Simulation summary

* CaY3, (0001) surface slab, thickness ≈ 11 Å, indexed as {0001} in the underlying hexagonal cell: DFT-HSE06 calculated band gap 0.00 eV
* chalcopyrite copper aluminum telluride: BEEF-vdW calculated band gap 1.06 eV; vs measured: band gap 2.06 eV
* ZnIn2S4 (R3m), sheet, 2 layers: rev-vdW-DF2 calculated band gap 0.00 eV; vs measured: ZnIn2S4 (hexagonal layered, P63mc): band gap 2.88 eV (few layers, 20 layers, optical absorption)
* CaTl2Br4 (C2/m, #12): DFT-HSE06 calculated band gap 4.17 eV
* FeIrB(100) surface (Fdd2, #43), 8.4 Å thick film: r2SCAN+rVV10 calculated band gap 0.00 eV
* Zr4NbPd3 (P4/mmm), (110) surface, 7.2 Å film: DFT-r2SCAN calculated band gap 0.00 eV
* NpI3 (Cmcm), sheet, 2 layers: HSE06+D3(BJ) calculated band gap 2.58 eV
* nickel(II) chloride (NiCl2) (P63mc, #186): HISS calculated band gap 5.05 eV; vs measured: NiCl2 (R-3m): band gap 4.7 eV
* Sc2CoGa, (110) surface slab, thickness ≈ 9 Å, Ru substituted for the outermost Ga: HSEsol calculated band gap 0.00 eV
* hexagonal uranium disilicide: DFT-r2SCAN calculated band gap 0.00 eV
* Ti4GaC2Se(11-20) surface (P-6m2, #187), 7.8 Å thick film: DFT-HSE06 calculated band gap 0.00 eV
* Zr2NiAsP (P63/mmc, #194): r2SCAN+rVV10 calculated band gap 0.00 eV